How well do first-principles methods describe 4Hb-TaSe2?

### Lattice constant a
| source | value | notes |
|---|---|---|
| rVV10 | 3.515 Å | calculated |
| r2SCAN+rVV10 | 3.47 Å | calculated |
| r2SCAN+D3(BJ) | 3.467 Å | calculated |
| PBE+D3(BJ) | 3.43 Å | calculated |
| expt. | 3.46 Å | 4Hb |
| expt. | 3.455 Å | diffraction |

### Volume
| source | value | notes |
|---|---|---|
| optB88-vdW | 22.29 Å³/atom | calculated |
| DFT-LDA | 20.42 Å³/atom | calculated |
| r2SCAN+D3(BJ) | 21.91 Å³/atom | calculated |
| PBE+D3(BJ) | 20.88 Å³/atom | calculated |
| GGA-PBE | 23.89 Å³/atom | calculated |
| r2SCAN+D4 | 22.41 Å³/atom | calculated |
| r²SCAN | 23.1 Å³/atom | calculated |
| rev-vdW-DF2 | 21.69 Å³/atom | calculated |
| GGA-PBEsol | 21.05 Å³/atom | calculated |
| r2SCAN+rVV10 | 22.04 Å³/atom | calculated |
| expt. | 21.67 Å³/atom | diffraction |
| expt. | 21.75 Å³/atom | diffraction |

### Lattice constant c
| source | value | notes |
|---|---|---|
| r2SCAN+D3(BJ) | 25.19 Å | calculated |
| PBE+D3(BJ) | 24.55 Å | calculated |
| r2SCAN+rVV10 | 25.26 Å | calculated |
| expt. | 25.149 Å | diffraction |
| expt. | 25.188 Å | 4Hb |